Simulation summary

Formula, Space group, Case, Theory, Remark, Result, experiment
La2Ir2RuNi, C2/m, -, vdW-DF-C09, "doubtful: the average over energy may be far from the value at the Fermi level itself, and can even change the other way", average DOS within approximately ±0.4 eV of the Fermi level 0.858 states/eV per atom, -
MgAgBi, P4/nmm, "(001) surface, 20.6 Å film", GGA-PBEsol, -, average DOS within approximately ±0.2 eV of the Fermi level 0.234 states/eV per atom, -
Ta3Mn, No. 123, -, MS-PBEl, -, average DOS within approximately ±0.4 eV of the Fermi level 0.690 states/eV per atom, -
SrNiH6, R-3m, "neutral H vacancy, 32-atom cell, from the pure elements", GGA-PBEsol, doubtful, formation energy 0.86 eV, -
TiAu2Al(110) slab, No. 123, 4.3 Å slab, r²SCAN, -, nearest-neighbor distance averaged over all atoms 2.675 Å; distance between the top and bottom atomic planes of the slab 2.573 Å; minimum distance between any two atoms 2.651 Å, -
cubic ZnTe, -, "point defect Si_Zn, site fraction 1/16", CAM-B3LYP, -, calculated width of the largest electronic gap close to EF 3.762 eV; calculated energy gap between occupied and unoccupied states 3.762 eV, undoped ZnTe (F-43m): band gap = 2.39 eV (2 K)
Ba4In2TeSe7, No. 1, -, PET-OMAD-S (machine-learned potential), doubtful: the cell and its end members may not have kept one structure, enthalpy of mixing ΔH_mix from the P21/m end members Ba2InTe4 and Ba2InSe4 -3.320 meV atom⁻¹, -
SrSbAsO6, P312, "(11-20) surface, 7.7 Å film", HSE, -, ionisation energy 8.24 eV, -
BaLaTi2O6, P4/mmm, "Y substituting for Ba, 1 in 4", r²SCAN, -, energy of substitution 1.03 eV, -
Fe3GaGe2, P6/mmm, "neutral B interstitial, 36-atom cell", GGA-PBEsol, doubtful, M_tot per cell 25.81 μ_B, -
HfSn2S3Se3, No. 146, "two-dimensional crystal, 1L nanosheet", HSEsol, doubtful, ionisation energy 6.64 eV, -
SrCuMnSe3, No. 11, -, HSE, -, net spin moment 0.67 μ_B/atom, -